Calculated properties

Compound; Symmetry; Case; Theory; Remark; Work function Φ [eV]; lab value
Co1 P1 W1(010) surface; Pnma; thickness t = 7.4 Å; PBEsol; -; 4.91; -
ordered Sb₂Se₁.₅Te₁.₅; -; phosphorus incorporated on the tellurium sublattice (site 3 of 3) in a sheet, on 1 of 6 sublattice sites; r2SCAN; doubtful; 5.32; -
gold(111) surface; Fm3̄m; thickness t = 9.4 Å; revPBE; -; 4.88; work function = 5.31 eV ((111) face)
O3-NaCoO2; R-3m; (11-20) surface, 7.3 Å film; revPBE; -; 2.91; -
zinc-blende NbN; F-43m; (110) surface, 11.8 Å film; r2SCAN; -; 4.29; NbN (phase not stated): work function = 3.92 eV
NbSiC2; R3m; (11-20) surface, 4.8 Å film; AM05; -; 4.11; -
copper(001) surface; Fm3̄m; thickness t = 10.7 Å; LDA; -; 4.89; work function = 4.6 eV (single crystal, (001) face)
S1 Se1 Ti1; -; neutral missing selenium atom in a sheet, periodic cell with 36 atoms; r2SCAN; doubtful; 5.39; -
MgTaN2; P4/mmm; (110) surface, 8.7 Å film; PBEsol; doubtful; 2.79; -
N3 Nb2 Ru1 W1(100) surface; Imm2; thickness t = 10.5 Å; PBEsol; -; 3.75; -
epsilon-FeSi-type nickel monosilicide(001) surface; -; thickness t = 9.0 Å; r2SCAN; -; 4.81; NiSi (Pnma): work function = 4.82 eV
Al2 Cu1 Mg1; -; (001) film, t ≈ 11 Å, outermost Al atoms replaced with Tl; LDA; -; 4.35; -
TiSe; Pnma; (001) surface, 9.4 Å film; PBE; -; 3.94; -
Al2Cu; -; (101) film, about 8 Å thick; PBE; -; 4.44; -
HfNbS4; -; sheet; PBEsol; -; 6.10; -
Si2 Ta1 Ti1(010) surface; Pmc2₁; thickness t = 5.0 Å; PBE; -; 4.52; -